DFT results

## HgCd$_3$As$_2$I$_3$ [Pbca]
DFT-HSE06 results
volume: 32.4 Å³/atom

## TiWO5 [P-1]
DFT-HSE06 results
volume: 11.2 Å³/atom

## La$_2$Pd$_{10}$PtGa$_3$Th$_4$O$_{10}$ [Cmcm]
DFT-r2SCAN results
volume: 15.8 Å³/atom

## La$_7$Ti$_8$O$_{24}$ [R32]
DFT-r2SCAN results
volume: 12.4 Å³/atom

## Na$_2$BiTiNb$_3$O$_4$F$_{16}$ [P1]
r2SCANh results
volume: 15.4 Å³/atom

## AcP [P63/mmc]
DFT-r2SCAN results
volume: 31.7 Å³/atom

## Zn(C2H3O2)2·2H2O [C2/c]
r2SCAN+rVV10 results
volume: 8.6 Å³/atom
measured: volume 9.60 Å³/atom (110 K, diffraction)

## CdSn2O5 [Cmcm]
DFT-HSE06 results
volume: 14.0 Å³/atom

## YScTe$_2$Se$_2$ [P-1]
DFT-r2SCAN results
volume: 27.9 Å³/atom

## BiSbAs2 [P3m1]
r2SCAN+rVV10 results
volume: 29.0 Å³/atom

## CaGa2Al2As4 [P-3m1]
DFT-r2SCAN results
volume: 22.9 Å³/atom

## Cu$_3$ZrTeI$_5$ [P3$_1$]
r2SCAN+rVV10 results
volume: 31.1 Å³/atom

## V$_3$W [R-3m]
DFT-PBEsol results
volume: 13.7 Å³/atom

## Ba$_2$ScHfO$_6$ [Fm-3m]
DFT-r2SCAN results
volume: 14.6 Å³/atom

## Be$_5$PtTe$_6$ [P-4m2]
DFT-r2SCAN results
volume: 23.3 Å³/atom

## Y$_2$Ni$_2$O$_7$ [Fd-3m]
HSEsol results
volume: 10.3 Å³/atom

## Ca$_3$PbS$_4$ [I4/mmm]
r2SCAN+rVV10 results
volume: 23.8 Å³/atom

## B-V$_2$O$_5$ [C2/c]
r2SCAN+U results
volume: 10.2 Å³/atom
measured: V2O5 (Pmmn): volume 12.80 Å³/atom (292 K, diffraction)

## Zr8ON6 [Fm-3m]
DFT-r2SCAN results
volume: 12.8 Å³/atom

## LiNi$_2$Si [Fm-3m]
DFT-r2SCAN results
volume: 10.3 Å³/atom

## TiTaO$_4$ [Pmn2$_1$]
DFT-r2SCAN results
volume: 11.3 Å³/atom

## PbMoO$_4$ [I4$_1$/amd]
DFT-r2SCAN results
volume: 17.1 Å³/atom
measured: PbMoO4 (I41/a): volume 14.88 Å³/atom (diffraction)

## ScSI [Pmmn]
DFT-r2SCAN results
volume: 31.1 Å³/atom

## Ir$_2$ZnSn$_2$ [P-4c2]
DFT-r2SCAN results
volume: 18.0 Å³/atom

## Nb6InGa [Pm-3]
DFT-r2SCAN results
volume: 17.9 Å³/atom

## Cd$_3$PI$_2$ [P-3m1]
r2SCAN+rVV10 results
volume: 33.4 Å³/atom

## CuAsTe [C2/c]
r2SCAN+rVV10 results
volume: 22.6 Å³/atom

## HgAsF$_6$ [R-3]
r2SCAN+rVV10 results
volume: 14.2 Å³/atom

## ScIrTe$_3$ [Pca2$_1$]
DFT-r2SCAN results
volume: 25.8 Å³/atom

## SiO(SeO$_3$) [P2$_1$/c]
r2SCAN+rVV10 results
volume: 14.0 Å³/atom

## Co$_6$C$_9$Te$_8$ [P-3m1]
DFT-r2SCAN results
volume: 17.0 Å³/atom

## BiCuO$_2$ [Pbca]
r2SCAN+U results
volume: 15.4 Å³/atom